DFT results

Crystal; Symmetry; Functional; Remark; Result; experiment
Cr23C6-type Fe23B6; Fm-3m; phonons alone in PBEsol, with the spins held in order, at 300 K; -; "phonon-limited mean free path of electrons at 300 K 2.6 nm; phonon-limited resistivity at 300 K 104.87 μΩ cm"; -
triclinic BiAgP2S6; P-1; hybrid DFT (HSE06); -; calculated band gap 1.9 eV; band gap = 1.7 eV (powder, 295 K, diffuse reflectance)
ZrSi2-type LuGe2; -; DFT (r2SCAN); -; magnetic moment 0.0 μB/atom; -
CuAu-type In0.5Ga0.5P; -; B3LYP; -; "electronic permittivity 9.58; lowest optical vibration at Γ 91 cm⁻¹; highest vibration at Γ, with the longitudinal shift 361 cm⁻¹"; -
orthorhombic NiYC2; Amm2; DFT (PBEsol); -; "density 6.03 g/cm³; energy above competing phases -69 meV/atom; states at Fermi level 0.30 per eV per atom"; -
α-chromium(III) oxide; -; r2SCAN+U; -; "density 5.20 g/cm³; energy above competing phases -156 meV/atom"; density = 5.21 g/cm³ (specific gravity)
tetragonal AlGaZnS4(1 0 1); I-4; DFT (r2SCAN); may be polar; surface energy 0.7 J/m2; -
tetragonal AlFeCa2PO3; P4/nmm; DFT (r2SCAN); -; "density 3.93 g/cm³; energy above competing phases -17 meV/atom; cohesive energy 5.56 eV/atom; states at Fermi level 0.01 per eV per atom"; -
SrBiO2Cl; Cmcm; r2SCAN+rVV10; -; "scattering efficiency of the strongest Raman line above 50 cm⁻¹ 192.2 10⁻⁹ per cm and steradian; scattering efficiency of all the Raman lines above 50 cm⁻¹, longitudinal ones aside 683.6 10⁻⁹ per cm and steradian; share of the strongest Raman line in the spectrum's area 28 %; highest vibration at Γ, without the longitudinal shift 576 cm⁻¹"; -
orthorhombic Bi4Tl7Cs3; Immm; r2SCAN+rVV10; -; formation energy -0.2 eV/atom; -
orthorhombic ThNd3N4; Cmmm; DFT (r2SCAN); -; bulk modulus 157 GPa; -
hexagonal Sn2Mo; P6222; r2SCAN+rVV10; -; "spin polarisation of the current, negative for the minority spin 0.00 %; root-mean-square Fermi velocity 3.55 10⁵ m/s; lowest plasma frequency of any direction 1.52 eV; resistivity times mean free path 30.8 10⁻¹⁶ Ω m²; resistivity times mean free path, along the best axis 24.4 10⁻¹⁶ Ω m²; resistivity times mean free path, along the worst axis 65.5 10⁻¹⁶ Ω m²"; -